TiCr2MoN4 (space group Pmm2) | SevenNet-0 (machine-learned potential) | softest optical mode frequency at q = 0 (negative if unstable): -53.18 cm-1
RuRhPtNi (space group Pmmm) | SevenNet-0 (machine-learned potential) | softest optical mode frequency at q = 0 (negative if unstable): 31.45 cm-1
CuPt-ordered InP0.5As0.5, +0.5% axial strain in the [0001] direction | r2SCAN | softest optical mode frequency at q = 0 (negative if unstable): 49.77 cm-1
rock-salt TiC, biaxially strained by +1.5% in the (001) plane, cell otherwise fixed | PET-OMat-S (machine-learned potential) | softest optical mode frequency at q = 0 (negative if unstable): 422.2 cm-1
MoSTe (space group R3m), biaxially strained by +1.5% in the (0001) plane | PET-OMAD-S+D3(BJ) (machine-learned potential) | softest optical mode frequency at q = 0 (negative if unstable): 163.1 cm-1
wurtzite InN (space group P63mc) | PBE+D3(BJ) | softest optical mode frequency at q = 0 (negative if unstable): 82.29 cm-1
CrB (space group Cmcm) | PET-OMat-S (machine-learned potential) | softest optical mode frequency at q = 0 (negative if unstable): 280.4 cm-1
TaWC2 (space group P4/mmm), biaxially strained by +2.4% in the (001) plane | PBEsol | softest optical mode frequency at q = 0 (negative if unstable): 105.0 cm-1
wolframite InTaO4 (space group P2/c) | PBE | softest optical mode frequency at q = 0 (negative if unstable): 100.8 cm-1
MoS2, sheet, -0.8% uniaxial strain in its plane, at right angles to a shortest lattice vector | SevenNet-l3i5 (machine-learned potential) | softest optical mode frequency at q = 0 (negative if unstable): 245.2 cm-1
BaPbZr2O6 (space group Fm-3m) | PBEsol | softest optical mode frequency at q = 0 (negative if unstable): -147.4 cm-1 | average high-frequency dielectric constant: 5.955 | static refractive index n(0) averaged over directions: 2.440 | optical anisotropy Δn (ne − no): 0.000
delafossite CuAlO2 (space group R-3m) | PBEsol | softest optical mode frequency at q = 0 (negative if unstable): 152.2 cm-1 | average high-frequency dielectric constant: 5.652 | static refractive index n(0) averaged over directions: 2.377 | optical anisotropy Δn (ne − no): -0.347; vs measured: electronic permittivity 5.1 (single crystal, in the basal plane, fit to refractive-index dispersion from interference fringes)
Mg4SnSiO8 (space group F-43m) | LDA | softest optical mode frequency at q = 0 (negative if unstable): 161.7 cm-1
TiO2 (space group P42/nmc), at p = 2 GPa | rigid-ion Morse (force field) (remark: doubtful: it relaxed to a cell whose proportions differ from the given one's by over 8%) | softest optical mode frequency at q = 0 (negative if unstable): 188.5 cm-1
clausthalite (PbSe), biaxially strained by -1% in the (001) plane | PBE+rVV10L | softest optical mode frequency at q = 0 (negative if unstable): 43.94 cm-1
α-NaS, at p = 1 GPa | PBE (remark: doubtful) | softest optical mode frequency at q = 0 (negative if unstable): 67.05 cm-1